DFT results

1. RbBO2 (R-3c): vdW-DF-cx mean atomic volume 16.0 Å³ per atom; vs measured: volume = 16.12 Å³/atom (293 K, diffraction)
2. sodium tungsten oxide Na2W2O7 (Cmce, #64): r2SCAN0 calculated E_g 6.66 eV
3. lead fluoride PbF2 (Fm-3m, #225): DFT (r2SCAN) modulus of elasticity in shear (isotropic) 24.7 GPa, polycrystalline Young's modulus E 66.9 GPa, isotropic Poisson's ratio 0.356, elastic modulus C11 113 GPa, elastic modulus C12 59.2 GPa, elastic modulus C13 59.2 GPa; vs measured: shear modulus = 22.43 GPa (fluorite, single crystal, 298 K, Hill average of single-crystal constants, resonance), Young's modulus = 60.6 GPa (β), Poisson's ratio = 0.333 (fluorite, single crystal, 300 K, Hill average of single-crystal constants, ultrasonic pulse), C11 = 88.8 GPa (cubic, single crystal, 300 K), C12 = 46.63 GPa (cubic, single crystal, 298 K)
4. melonite (NiTe2): optB86b-vdW longitudinal elastic wave velocity 3.57 km s⁻¹, shear wave velocity 1.94 km s⁻¹, T_Debye 222 K